Computed values

crystal & space group & case & functional & remark & result & observed \\
\hline
Gd2IrHg & P4/mmm, #123 & (103) face & r²SCAN+rVV10 & perhaps lowered by a distortion & surface energy 1.20 J/m2 & - \\
Ag3Hf2F14 & C2/m, #12 & - & r2SCAN meta-GGA & - & density 5.50 g/cm³; energy above competing phases 27 meV/atom; cohesive energy 4.52 eV/atom & - \\
Ag2InGaTe4 & I-4, #82 & - & r2SCAN meta-GGA & - & density 5.84 g/cm³; energy above competing phases 2 meV/atom; cohesive energy 2.86 eV/atom & - \\
ZrTiAs & I4/mmm, #139 & - & derived from r²SCAN and from the RPA on formation and cohesion (on r²SCAN's orbitals) & - & disagreement between the RPA's formation energy and the functional's 0.05 eV per atom & - \\
Os5AlSi4 & P4/mmm, #123 & - & the RPA on formation and cohesion (on r²SCAN's orbitals) & - & cohesive energy by the RPA 6.78 eV per atom; formation energy by the RPA -0.328 eV per atom & - \\
KAg2FeV2O8 & P-3, #147 & - & r²SCAN+U & - & largest atomic moment 4.03 μB; magnetisation 0.00 T; lead of parallel spins over the best other order -1 meV per magnetic atom & ordered moment = 3 μB (for Fe, 1.5 K, neutron powder diffraction) \\
Mn2CoAl2B2 & Cmmm, #65 & (101) face & r2SCAN meta-GGA & - & surface energy 2.14 J/m2 & - \\
Sc3AlN & Pm-3m, #221 & (100) face & the study of adsorption in BEEF-vdW (on RPBE's structures) & - & spread of the adsorption energy of O over BEEF-vdW's ensemble 0.44 eV & - \\
LaBi & Fm-3m & - & r2SCAN meta-GGA & - & relative energy of the zinc-blende form 555 meV per atom & - \\
LaYO2(O2) & Cm, #8 & - & HSE06 hybrid DFT & - & Young's modulus in HSE06 152 GPa; shear modulus 58 GPa; bulk modulus 140 GPa; Debye temperature 437 K & - \\
scandium oxide & P-3m1, #164 & - & r2SCAN meta-GGA & - & density 4.17 g/cm³; energy above competing phases 127 meV/atom; cohesive energy 7.05 eV/atom & Sc2O3 (Ia-3): density = 3.864 g/cm³ (powder, given as specific gravity), cohesive energy = 7.07 eV per atom (heats of formation) \\
Mo4Fe4Si7 & I4/mmm & - & r2SCAN meta-GGA & - & net magnetic moment 0.00 μB/atom & - \\
AgCdGaTe3 & Cm, #8 & (010) face & r²SCAN+rVV10 & - & surface energy 0.35 J/m2 & - \\
In2SnSe & I-42d & - & HSE06 hybrid DFT & - & computed band gap 0.00 eV & - \\
Cu4MnS4 & P-43m, #215 & - & r2SCAN meta-GGA & - & net magnetic moment 0.33 μB/atom & - \\
Cd3In2Se6 & R3 & - & r2SCAN meta-GGA & - & formation energy -0.73 eV/atom & - \\
yttrium(III) selenide & Fddd, #70 & (010) face & r2SCAN meta-GGA & - & ionization energy 5.45 eV & - \\
SiPN3 & P2_1, #4 & - & r²SCAN+rVV10 & - & bulk modulus 143 GPa & - \\
ZrRhSn & P-62c, #190 & - & r2SCAN meta-GGA & - & volume 19.0 Å³/atom & - \\
CaPt2B & P6_222, #180 & - & r2SCAN meta-GGA & - & formation energy -0.88 eV/atom & - \\
K4Zr5O12 & P-3m1 & (10-11) surface & r2SCAN meta-GGA & - & surface energy 0.96 J/m2 & - \\
Hf2Ti3Ge4 & P2_1/c, #14 & - & derived from r²SCAN and from the RPA on formation and cohesion (on r²SCAN's orbitals) & - & excess of the RPA's formation energy over the functional's 0.056 eV per atom & - \\
Hf3Al3C5 & P6_3/mmc, #194 & - & r2SCAN meta-GGA & - & density 8.60 g/cm³; energy above competing phases -4 meV/atom; cohesive energy 6.89 eV/atom; states at Fermi level 0.07 per eV per atom & - \\
ordoñezite (zinc antimonate) & - & - & HSE06 hybrid DFT & - & computed band gap 2.77 eV & band gap = 3.35 eV (powder, UV-vis diffuse reflectance) \\
Sb2C4O5F12 & C2/c, #15 & (11-2) face & r²SCAN+D4 & - & surface energy 0.11 J/m2 & - \\
Fe9Ga & P4/mmm & - & r2SCAN meta-GGA & - & net magnetic moment 2.35 μB/atom & - \\
CrGeSbO6 & P4_2nm, #102 & start: r²SCAN & DFT (r²SCAN) & - & band gap of the r2SCAN run from which G0W0 starts 2.06 eV & - \\
α-quartz BeF2 & P3121 & - & r2SCAN meta-GGA & - & net magnetic moment 0.00 μB/atom & - \\
LiAlGeS4 & I-4, #82 & - & r2SCAN meta-GGA & - & density 2.59 g/cm³; energy above competing phases 17 meV/atom; cohesive energy 3.98 eV/atom & - \\
Fe2CoAl & Immm, #71 & - & the RPA on formation and cohesion (on r²SCAN's orbitals) & from ferromagnetic hcp Co & formation energy by the RPA -0.184 eV per atom & - \\
KLiCdO2 & C2/m & - & r2SCAN meta-GGA & - & density 4.15 g/cm³; cohesive energy 3.33 eV/atom & - \\
Co2TaAl & Fm-3m, #225 & - & r2SCAN meta-GGA & - & net magnetic moment 0.50 μB/atom & saturation moment per atom = 0.375 μB \\